Within rev-vdW-DF2, Ge4SSe3 [Pm] is found to have a calculated maximum gap around the Fermi energy of 0.758 eV and a calculated gap between the highest occupied and lowest unoccupied levels of 0.758 eV. Measurements on GeS0.25Se0.75 (alloy, Pnma) find a band gap of 1.27 eV (nanostructure, diffuse reflectance).
A neutral vacancy on the Si sublattice (next to 2 Co, 2 Ni and 6 Si) in orthorhombic CoNi3Si8 [Cmmm, No. 65] (simulation box of 24 atoms) was studied in DFT-PBEsol, where its mean radial shift ⟨Δr⟩ of the defect's first neighbours (negative if inward) equals -0.007 Å and its greatest distance moved by any host atom equals 0.063 Å.
Within revPBE, WSiC2 [P63mc] is found to have an enthalpy of formation of 0.28 eV per atom.
rhombohedral Sb2SSeTe [R3m, No. 160] was studied in PBE+D3(BJ), where its enthalpy of formation equals -0.20 eV per atom.
Within DFT-PBE, the (100) face of monoclinic Co6Pd [C2/m, No. 12] (thickness t = 4.2 Å) is found to have a vacuum work function of 4.64 eV.
Within DFT (LDA), tetragonal V2ON [P4/mmm, No. 123] is found to have an electronic density of states near the Fermi level (within about 0.4 eV) of 0.926 states/eV per atom and an energy relative to the composition-weighted average of VO and VN in their Fm-3m forms of -14.80 meV/atom.
A (110) film of CoSi2 (cobalt disilicide) (thickness of about 9 Å, with substitution of the outermost Si by Ti) was studied in DFT-PBE, where its calculated Eg equals 0.00 eV.
Within DFT-PBE, orthorhombic PdNiSi2 [Pmn21, No. 31] (remark: doubtful: it includes the strain energy of another functional's geometry) is found to have an enthalpy of formation of -0.47 eV per atom.
Within DFT-PBE, a sheet of WMoO6 [Pm] (2 layers) (remark: doubtful) is found to have an E_vac − E_VBM of 8.69 eV.
Within DFT-PBEsol, orthorhombic Ca2AuN [Cmcm, No. 63] is found to have an enthalpy of formation of -0.83 eV per atom.
Within DFT-PBE, the (11-20) face of hexagonal CoAg [P-6m2, No. 187] (thickness t = 8.1 Å) is found to have a magnetic moment of 0.87 μB per atom.
monoclinic Cd2Mn3Te5 [Cm, No. 8] was studied in DFT-PBE (remark: not the ground state), where its highest spin moment of any atom equals 4.290 μB.